Computed values

monoclinic Eu₂CN₂Cl₂(100) surface (C2/m), film thickness 14.2 Å by HSE12 => ionization energy 3.30 eV
monoclinic AgAs₂(110) surface (P2₁/c), film thickness 11.9 Å by HSE06 (remark: doubtful: it includes the strain energy of another functional's geometry) => surface energy 0.67 J/m²
chalcopyrite Ga₀.₅Al₀.₅As (I4̄2d), neutral antisite gallium on the arsenic sublattice, periodic cell with 40 atoms by r²SCAN => theoretical widest gap near the Fermi level 0.761 eV, theoretical gap between filled and empty levels 0.057 eV
Cs3K2AuAs2 (R-3m), (11-20) surface, 14.9 Å film by N12 => ionization energy 1.86 eV
moncheite (platinum ditelluride), hafnium replacing platinum, 1 in every 9 substituted by r2SCAN-L => density of states within about 0.4 eV of the Fermi level 0.369 states/eV per atom
tetragonal K₄W₂OCl₁₀ (I4/mmm), neutral potassium vacancy defect (10-fold site), 34-atom supercell, referenced to the pure elements by r2SCAN+SOC (remark: doubtful: it includes the strain energy of another functional's geometry) => formation energy 2.82 eV
Ca3SiO (Imma) by r²SCAN => lattice constant a 6.636 Å, lattice constant b 9.387 Å, lattice constant c 6.658 Å; vs experiment: a = 6.668, b = 9.43, c = 6.668 Å (single crystal, 295 K, single-crystal XRD, on the paper's own axes)
CsRbNaAs (P63mc) by HSEsol => theoretical band gap 0.65 eV
GdGa3O6 (C2/m) by SevenNet-0 (machine-learned potential) => elastic Debye temperature 423.2 K
monoclinic Ca₃Cu₂Ga₉ (C2/m), neutral gallium vacancy defect (6-fold site), 28-atom supercell, referenced to the pure elements by SOGGA (remark: doubtful: it includes the strain energy of another functional's geometry) => formation energy 1.41 eV
La5AgSn2 (I4/mmm) by mBEEF => density of states within about 0.4 eV of the Fermi level 1.043 states/eV per atom
hexagonal YAuSi(101̄0) surface (P6̄2m), film thickness 6.0 Å by TM => theoretical band gap 0.00 eV